Computed values

At the r²SCAN+D4 level, BrNO3 [P212121] shows a formation energy of -0.1 eV/atom.
At the DFT (r2SCAN) level, stillwellite-type BO5PPb shows a formation energy of -2.3 eV/atom.
At the r²SCAN+rVV10 level, SnTe4Y5 [I4/m] shows a formation energy of -1.5 eV/atom.
At the DFT (r2SCAN) level, CoLaSi3 [I4mm] shows a formation energy of -0.6 eV/atom.
According to HSE06+D3, wurtzite InP has a formation energy of -0.3 eV/atom. In experiments on InP (F-43m), the formation enthalpy is -75 kJ/mol (298 K, thermochemical tables).
At the DFT (r2SCAN) level, TiSi [Fm-3m] shows a formation energy of -0.5 eV/atom. Measurements on TiSi (Pnma) find a formation enthalpy of -39.2 kcal/mol (298 K).
According to DFT (r2SCAN), C15 ZrFe2 [Fd-3m] has a formation energy of -0.2 eV/atom. In the lab, it shows a formation enthalpy of -75 kJ/mol.
At the vdW-DF3-opt2 level, ordered Mg0.8Zn0.2O [C2/m] shows a formation energy of -2.6 eV/atom.
At the HSE06+D3 level, H3KSi [Pnma] shows a formation energy of -0.2 eV/atom.
At the DFT (r2SCAN) level, AsCuGa2S2 [I-4m2] shows a formation energy of -0.6 eV/atom.
According to DFT (r2SCAN), AcNi2Ge2 [C2/c] has a formation energy of -0.6 eV/atom.
At the r²SCAN+rVV10 level, LaTe3Y [Cmcm] shows a formation energy of -1.8 eV/atom.
At the r²SCAN+U level, NiO6SeZn2 [R3] shows a formation energy of -1.2 eV/atom.
According to r²SCAN+rVV10, GaNd2Se [Cmcm] has a formation energy of -1.5 eV/atom.
According to r²SCAN+rVV10, F6H2In2Mg [C2/m] (NM calculation) has a formation energy of -2.3 eV/atom.
According to HSEsol, Ag2O3Ti [C2/c] has a formation energy of -1.7 eV/atom.
According to DFT (r2SCAN), ordered Hf0.75Ti0.25N [Pm-3m] has a formation energy of -1.9 eV/atom.
At the r²SCAN+rVV10 level, Bi4CdGa4S [R3m] shows a formation energy of -0.1 eV/atom.
At the DFT (r2SCAN) level, Cl6Li2U [P-31m] shows a formation energy of -2.1 eV/atom.
According to r²SCAN+U, CrCuO6Te [P42nm] has a formation energy of -1.3 eV/atom.
At the r²SCAN+rVV10 level, HoInMg [P-62m] shows a formation energy of -0.5 eV/atom.
At the r²SCAN+rVV10 level, As3Ge2Mg2P [C2] shows a formation energy of -0.4 eV/atom.
At the DFT (r2SCAN) level, Sr2PrSbO6 [P21/c] shows a formation energy of -2.8 eV/atom.
According to DFT (r2SCAN), Pr6Ga11NbO28 [C2] has a formation energy of -2.7 eV/atom.